Calculated properties

| Crystal | Space group | Case | measured | Functional | Remark | Volume per atom [Å3/atom] |
|---|---|---|---|---|---|---|
| Cu1 Ge1 La1 | P-6m2 | (0001) in-plane biaxial strain of +0.75% | - | r2SCAN meta-GGA | - | 22.3 |
| Mg4 Sr1 Y3 | P4/mmm | - | - | HISS | - | 30.0 |
| C3 N1 Si2 Ti8 | Cm | - | - | GFN1-xTB (tight binding) | - | 12.2 |
| C$_{12}$H$_{30}$I$_{4}$N$_{2}$ | C2/m | - | volume = 11.72 Å³/atom (295 K, diffraction) | DFT (PBEsol) | - | 11.8 |
| In2 Ni1 O6 Sn1 | R3 | - | - | DFT (PBEsol) | - | 11.8 |
| Mn2 N1 Zn2 | P4/mmm | - | - | r2SCAN meta-GGA | doubtful: it relaxed to a cell whose proportions differ from the given one's by over 8% | 13.4 |
| Mn1 Sn2 Zr6 | P-62m | - | - | HSE06 hybrid DFT | - | 21.4 |
| IrSn4 | Ccce | - | IrSn4 (I41/acd): volume = 22.66 Å³/atom (diffraction) | CHGNet 0.3.0 (machine-learned potential) | - | 24.0 |
| Gd1 Zn2 | Fd-3m | - | - | SevenNet-0 (machine-learned potential) | not the ground state | 19.5 |
| Ga2 P2 Sr1 | P6$_{3}$/mmc | - | - | PET-OMAD-S+D3(BJ) (machine-learned potential) | - | 21.1 |
| Cu3AgNb4O12 | P1 | - | - | PET-OMat-S (machine-learned potential) | - | 11.8 |
| Ge2 Ni1 Pd1 | P2$_{1}$/m | P = 6 GPa | - | BEEF-vdW | - | 14.8 |
| F6 Sn1 Ti1 | Fm-3m | - | - | DFT (PBEsol) | - | 19.1 |
| Co1 Ge1 Sr2 | R3m | - | - | DFT (PBEsol) | - | 29.9 |
| Cd1 Mg4 S6 Zn1 | P2/m | - | - | SCAN | - | 17.7 |
| Bi2Se3 | C2/m | at 3 GPa | Bi2Se3 (R-3m) at ambient pressure: volume = 28.38 Å³/atom (diffraction) | GFN1-xTB (tight binding) | - | 23.3 |
| Cd1 Mn2 Ti1 | P4/mmm | - | - | MACE-MPA-0 (machine-learned potential) | - | 15.6 |
| B1 In2 N5 Sc2 | R3m | - | - | PET-OMAD-S (machine-learned potential) | - | 10.6 |
| Cu3 Se2 | R32 | - | Cu3 Se2 (P-421m): volume = 17.56 Å³/atom (diffraction) | PET-OMAD-S (machine-learned potential) | - | 16.1 |
| C$_{4}$H$_{5}$N$_{3}$Se | P-1 | - | - | rVV10 | - | 10.9 |
| B6As5Sb | Pm | -2% biaxial strain in the (100) plane | - | GFN1-xTB (tight binding) | - | 13.2 |
| Fe1 O3 Ti1 | R-3c | - | Fe1 O3 Ti1 (R-3): volume = 10.53 Å³/atom (diffraction) | MACE-MPA-0 (machine-learned potential) | not the ground state; doubtful: it relaxed to a cell whose proportions differ from the given one's by over 8% | 11.4 |
| Ca2 O8 Sn1 Ti2 | C2/m | - | - | r2SCAN meta-GGA | - | 12.9 |
| Pt1 S8 W2 Zr1 | P3m1 | - | - | rev-vdW-DF2 | - | 19.2 |
| Gd2 S2 Te1 | P-3m1 | - | - | DFT (PBEsol) | - | 26.1 |
| ordered Sn$_{0.25}$Ge$_{0.375}$Si$_{0.375}$ | Amm2 | - | - | revTPSS | - | 24.8 |
| Ca3 La1 Pd4 | P4/mmm | - | - | r2SCAN meta-GGA | - | 22.4 |
| Ca2PdIrIn | Pmmn | Pmmn order with 100% unlike pairs | - | r2SCAN meta-GGA | - | 22.5 |
| MoP2 | C2/m | - | - | HSE06 hybrid DFT | - | 14.3 |
| Co3 Ge3 Mo1 Si1 | P1 | P = 5 GPa | - | DFT (PBEsol) | - | 12.4 |
| Se1 Ti1 | Pnma | (001) in-plane biaxial strain of -3.6% | unstrained Se1 Ti1 (Pnma): volume = 17.56 Å³/atom (diffraction) | r2SCAN meta-GGA | - | 16.8 |
| Al2 As3 B4 P1 Sb2 | Cm | uniaxially strained by +3% along [010] | - | DFT (PBEsol) | - | 18.0 |